Computed values

At the r²SCAN level, HfNiH [P-1, triclinic] shows a magnetic moment per atom of 0.00 μB per atom.
At the r²SCANh level, Ca2LaH7 [I4/mmm, tetragonal] shows a calculated band gap E_g of 1.67 eV.
At the r²SCAN+rVV10 level, Cs2SrI4 [I4/mmm] shows an enthalpy of formation of -1.82 eV/atom.
At the r²SCAN level, NaGaH2 [Cmcm, orthorhombic] shows a magnetic moment per atom of 0.00 μB per atom.
At the r²SCANh level, KCuZr(CN2)3 [P63, hexagonal] shows an enthalpy of formation of -0.44 eV/atom.
According to r²SCAN+U, Na2OsVO6 [C2/m, monoclinic] has an average volume per atom of 10.6 Å³ per atom.
At the PBE level, Ce3InH [Pm-3m] shows an enthalpy of formation of -0.29 eV/atom.
At the r²SCAN level, BaCd2Ge2 [I4/mmm, tetragonal] shows a calculated band gap E_g of 0.00 eV.
At the r²SCAN level, VRh [P4/mmm] shows an enthalpy of formation of -0.40 eV/atom.
According to r²SCAN, Ca2LuF7 [Cmme] has an enthalpy of formation of -4.24 eV/atom.
According to r²SCAN, SrCu2Sn2 [I4/mmm, tetragonal] has an average volume per atom of 22.5 Å³ per atom.
At the PBE level, antiperovskite FeNi3N shows an average volume per atom of 10.6 Å³ per atom.
According to r²SCAN+rVV10, NaVF3 [Fddd] has an enthalpy of formation of -3.00 eV/atom.
According to r²SCAN, BaSb2O6 [P-31m, trigonal] has an electronic dielectric permittivity ε_el (r2SCAN meta-GGA) of 3.21.
According to r²SCAN, LiCuZnGa [F-43m, cubic] has an average volume per atom of 13.0 Å³ per atom.
As measured, RbPO3 (P21/c) has a volume of 16.50 Å³/atom (diffraction). At the r²SCAN level, RbPO3 [Pbcm] shows an average volume per atom of 15.6 Å³ per atom.
At the r²SCAN level, NaCo2Se2 [I4/mmm, tetragonal] shows a calculated band gap E_g of 0.00 eV.
At the r²SCANh level, Li4CuAlSe4 [P-42m, tetragonal] shows a calculated minimum direct band gap of 2.82 eV and a density ρ of 3.69 g/cc.
At the LDA level, YBiSe3 [Pnma, orthorhombic] shows an enthalpy of formation of -1.14 eV/atom.
Experimentally, SiC (cubic, beta, F-43m) has a formation enthalpy of -65.3 kJ/mol (298.15 K). At the PBE level, 2H-SiC shows an enthalpy of formation of -0.20 eV/atom.
At the r²SCAN+rVV10 level, Ta4As3Te2 [R3m] shows a density ρ of 10.94 g/cc, an energy relative to competing phases of 30 meV per atom, a cohesive energy E_c of 5.84 eV/atom and a N(E_F) of 0.34 per eV per atom.
According to PBE, Mg3CdS4 [Pmn21, orthorhombic] (compare: mixture) has a volume per atom (PBE) of 23.79 Å³ per atom and a formation energy ΔE_f at the Perdew–Burke–Ernzerhof level of -1.243 eV/atom.
According to PBE, TaCo3B2 [P6/mmm, hexagonal] has an enthalpy of formation of -0.43 eV/atom.
At the r²SCANh level, CdZnS2 [Pmc21, orthorhombic] shows a calculated minimum direct band gap of 2.64 eV, a density ρ of 4.51 g/cc and an energy relative to competing phases of 13 meV per atom.
According to PBE, BaMg2FeTe4I [I4/mcm] has a calculated band gap E_g of 0.11 eV.
According to r²SCAN+U, CoTcO4 [C2/m] has a density ρ of 5.85 g/cc and an energy relative to competing phases of 41 meV per atom.
When Li2GeO3 (Cmc21) is measured, the optical gap is 6.0 eV. According to HSE06, Li2GeO3 [Cmc21] has a calculated band gap E_g of 5.67 eV.
At the r²SCAN level, Ni2GaOF5 [I41md] shows an average volume per atom of 10.8 Å³ per atom.
At the r²SCAN level, Hf3Ge2 [P4/mbm] shows a density ρ of 12.06 g/cc, an energy relative to competing phases of -15 meV per atom, a cohesive energy E_c of 6.13 eV/atom and a N(E_F) of 0.60 per eV per atom.
At the r²SCAN level, UCo4B [P6/mmm, hexagonal] shows a magnetic moment per atom of 0.22 μB per atom.
At the r²SCAN+rVV10 level, PbF4 [I41/a, tetragonal] shows a magnetic moment per atom of 0.00 μB per atom.
According to r²SCAN, Li2ThHg [Fm-3m, cubic] has an average volume per atom of 20.4 Å³ per atom.